Computed values

We ran r²SCAN on a (0001)-oriented surface of RbSrCl3 (R-3, #148) and found that its surface energy per unit area is 0.15 J m-2.
When a (021)-oriented surface of Zn5In2Te8 (P2, #3) is calculated with r2SCAN+rVV10, the surface energy per unit area is 0.47 J m-2.
When Fe2NiB (I-4, #82) is calculated with r²SCAN, the G is 96 GPa and the Young's modulus of elasticity is 251 GPa.
When the (101) surface of V5B6 (Cmmm) is calculated with r²SCAN, the surface energy per unit area is 3.36 J m-2.
When Cu2TcI6 (P21/c) is calculated with r²SCAN, the net magnetic moment μ is 0.00 μB/atom.
We ran r2SCAN+rVV10 on Cu2BeI4 (I-42m) and found that its volume per atom is 28.8 A^3/atom.
When ScBC (Cmcm) is calculated with r²SCAN, the calculated band-gap energy is 0.00 eV.
When Ba3Sb2O (Pbam) is calculated with r²SCAN, the volume per atom is 34.2 A^3/atom. Experiment gives it a volume of 33.35 Å³/atom (293 K, diffraction).
We ran r²SCAN on the (01-15) surface of Al2CO (R-3m) and found that its surface energy per unit area is 1.75 J m-2.
We ran r²SCAN on Li4ScF7 (P-1, #2) and found that its volume per atom is 11.6 A^3/atom.
We ran r²SCAN on Gd3Ag4Cd2 (I4/mmm) and found that its volume per atom is 22.6 A^3/atom.
We ran r²SCAN on Ba2MgO3 (Fddd, #70) and found that its net magnetic moment μ is 0.00 μB/atom.
When LiAlSnS4 (I-4, #82) is calculated with r2SCAN+rVV10, the mass density is 2.92 g/cm3, the formation energy ΔEcp relative to the most competing phases is 47 meV/atom and the atomisation energy per atom is 4.04 eV/atom.
We ran r²SCAN on ScTi2Al5 (I4/mmm, #139) and found that its G is 81 GPa and its Young's modulus of elasticity is 193 GPa.
We ran r²SCAN on the (110) surface of Heusler Co2TiAl (Fm-3m) and found that its surface energy per unit area is 2.54 J m-2.
When KZrS2F (P21/m, #11) is calculated with HSE, the calculated band-gap energy is 2.57 eV.